Simulation summary

Formula	Symmetry	System	Functional	Remark	Result	lab value
LaYAl2O6	R32	+1.2% biaxial strain in the (0001) plane	DFT-PBE	-	theoretical direct gap Eg,dir 4.551 eV	-
bismuth nickel oxide (BiNiO₃)	R3c	ferromagnetic (0001) sheets with alternating magnetization	DFT-PBE	-	volume 11.7 Å3/atom	-
dipalladium silicide (Pd₂Si)	Fm3̄m	-	DFT-PBE	-	volume 15.7 Å3/atom	Pd2Si (P-62m): volume 13.94 Å³/atom (diffraction)
Al₃P₂As	P3m1	biaxial ε∥ = -1.2%, (0001) plane	DFT-PBEsol	without LO-TO splitting	ω_max(Γ) 439 1/cm	-
TaNbC2	P-6m2	-	DFT-PBE	-	C13 137.9 GPa; C33 706.2 GPa; C44 57.42 GPa; direction-averaged ωp 5.252 eV; free-carrier plasma energy in the ab plane 5.632 eV; unscreened plasma frequency along c 4.394 eV	-
diplatinum silicide (Pt₂Si)	P6₃/mmc	-	SevenNet-0 (machine-learned potential)	doubtful: it relaxed to a cell whose proportions differ from the given one's by over 8%	heat of formation -0.47 eV per atom	Pt2Si (I4/mmm): formation enthalpy -213 kJ/mol (298 K)
magnesium metasilicate (MgSiO₃)	C2/m	-	MACE-MPA-0 (machine-learned potential)	without LO-TO splitting	ω_max(Γ) 995 1/cm	MgSiO3 (R-3): highest zone-centre phonon 802 cm⁻¹ (powder, 293 K, Raman spectroscopy)
seifertite (SiO2)	Pbcn	-	HSE06@PBE	-	theoretical direct gap Eg,dir 7.313 eV	SiO2 (P42/mnm): optical gap 8.75 eV (single crystal, 290 K, optical absorption threshold)
cadmium germanium diarsenide (CdGeAs₂)	Aem2	-	DFT-PBEsol	-	heat of formation -0.01 eV per atom	CdGeAs2 (I-42d): formation enthalpy -64.8 kJ/mol
ordered Si₀.₅Ge₀.₅	P2₁/m	biaxial ε∥ = +1.2%, (001) plane	GFN1-xTB (tight binding)	without LO-TO splitting	ω_max(Γ) 410 1/cm	Si0.5Ge0.5 (diamond-type random alloy, Fd-3m): highest zone-centre phonon 490 cm⁻¹ (film, 300 K, Raman scattering)
KSbN2O8	R-3	-	GLLB-SC	-	theoretical direct gap Eg,dir 4.285 eV	-
HfSi₄C₅	I4̄	-	GFN1-xTB (tight binding)	doubtful	reciprocal of the direction-averaged inverse hole effective mass 5.733 m₀	-
MoReTe₄	P6̄m2	-	DFT-PBE	-	electronic DOS in a window of about ±0.2 eV centered on the Fermi energy 0.478 states/eV per atom; spin polarisation of the electronic states near the Fermi level 40.11 %; maximum site-projected spin moment 0.703 μ_B	-
dipotassium disulfide (KS)	P6̄2m	-	HSE06@PBE	-	theoretical direct gap Eg,dir 2.983 eV	-
WSi₃O₈	C2	-	DFT-PBEsol	-	volume 16.4 Å3/atom	-
tantalum(V) oxide (Ta₂O₅)	Cmmm	uniaxially strained by -1.6% along [001]	DFT-PBEsol	-	theoretical bandgap 2.17 eV	unstrained Ta2O5 (phase not stated): band gap 4.0 eV (approximate)
Pb₆OTe₅	C2/m	biaxial ε∥ = -1.2%, (001) plane	DFT-PBEsol	-	theoretical direct gap Eg,dir 0.599 eV	-
CuMn2AsSe4	Cm	-2% biaxial strain in the (001) plane	DFT-PBEsol	-	magnetic moment 0.00 Bohr magnetons per atom	-
ordered Ba₀.₅Ca₀.₅FCl	P4mm	uniaxially strained by +0.8% along [001]	HSE06@PBE	-	theoretical bandgap 6.49 eV	-
ZrMoCo₄	F4̄3m	-	PBE+rVV10L	doubtful: it includes the strain energy of another functional's geometry	heat of formation -0.09 eV per atom	-
CuInSn₂	P3̄m1	-	rev-vdW-DF2	doubtful: it includes the strain energy of another functional's geometry	heat of formation 0.02 eV per atom	-
NaNbSe₂	P6₃/mmc	+2.4% biaxial strain parallel to (0001), zero out-of-plane strain	DFT-PBEsol	-	lowest optical-branch frequency at the BZ center (negative for an imaginary mode) 36.21 1/cm	-
TiCrRu₂N₂	P4mm	-	DFT (LDA)	-	ρ_calc 8.597 g/cc; mean nearest-neighbor separation 1.967 angstrom; unit-cell edge length a 2.968 angstrom; cell parameter along the c axis 7.239 angstrom; average distance from the Cr site to its first coordination shell 1.819 angstrom	-
ZrSnS₂Se₂	-	2D slab	DFT-PBEsol	-	electron work function 6.18 eV	-